DFT results

| Crystal | Space group | System | Theory | Result | experiment |
|---|---|---|---|---|---|
| Ag₄SeS | #166 | - | MACE-MPA-0 (machine-learned potential) | formation enthalpy 0.0 eV atom⁻¹ | - |
| PtSnS₄ | #156 | -3% (0001) biaxial strain | rev-vdW-DF2 | directionally averaged hole effective mass (harmonic mean) 1.409 mₑ; ΔE vs. the undeformed cell 22.27 meV atom⁻¹; direction-averaged in-plane stress σip (positive for tension) -5.716 GPa | - |
| Sc₂SbS | #59 | - | DFT-r2SCAN | bulk modulus B0 80 GPa | - |
| Al₃Pd₂Hf₃ | #189 | under uniaxial strain of -3% in the [11̄00] direction, other dimensions fixed | DFT-HSE06 | calculated band-gap energy 0.0 eV | - |
| ZnHgMgTe₃ | #44 | - | vdW-DF-C09 | electron effective mass m* 0.07 mₑ | - |
| IrNb | #10 | - | BEEF-vdW | density of electronic states g(E) within roughly 0.2 eV on either side of the Fermi level 0.996 states/eV per atom | - |
| Bi₄Cu₃La₃ | #220 | uniaxial [110] strain of +2% | DFT-r2SCAN | ΔE vs. the undeformed cell 3.160 meV atom⁻¹; uniaxial stress (tension positive) 2.021 GPa | - |
| A15 SnTa₃ | - | - | DFT-PBEsol | average volume per atom 18 Å^3/atom | volume 18.36 Å³/atom (diffraction) |